## Sb6TeSe5 [P3m1]
LDA results
remark: doubtful: the gap is so narrow that the bands may be crossed or inverted
calculated minimum vertical band gap: 0.123 eV

## MoS2, ultrathin sheet, uniaxial ε = +0.75% along the shortest lattice translation
HSE06 results
calculated minimum vertical band gap: 2.273 eV

## WMo2S6 [P3m1], -2% uniaxial strain parallel to [11-20]
PBEsol results
calculated minimum vertical band gap: 1.684 eV

## cubic perovskite YAlO3
PBE0 results
calculated minimum vertical band gap: 5.837 eV

## WMoTe4 [P-6m2]
PBE results
calculated minimum vertical band gap: 0.951 eV

## Hf2Sn2SeS7 [P1], +1.5% biaxial strain in (001), no Poisson relaxation
HSE06@PBE results
remark: doubtful: the step to a band edge, which was taken from another method's bands, may not hold here
calculated minimum vertical band gap: 0.549 eV

## InGaAl4P6 [C222], +1.5% uniaxial strain along [010]
GW (G0W0@PBE) results
calculated minimum vertical band gap: 2.147 eV

## AlBCO, ultrathin sheet
PW91 results
calculated minimum vertical band gap: 2.035 eV

## HfSnO4 [P-4m2]
GW (G0W0@PBE) results
calculated minimum vertical band gap: 3.332 eV

## wurtzite SiC
HSE06 results
calculated minimum vertical band gap: 5.052 eV
experimental value: SiC (3C, F-43m): smallest direct gap = 6.0 eV (298 K)

## LaNbO4 [P-4m2]
HSE06 results
calculated minimum vertical band gap: 3.453 eV
experimental value: LaNbO4 (monoclinic fergusonite, C2/c): band gap = 4.35 eV (powder, UV-vis diffuse reflectance)

## rhombohedral BaTiO3 [R3m]
GW (G0W0@LDA) results
calculated minimum vertical band gap: 4.333 eV
experimental value: BaTiO3 (tetragonal, P4mm): smallest direct gap = 3.13 eV (single crystal, 298 K, from k^2 extrapolation, optical absorption edge)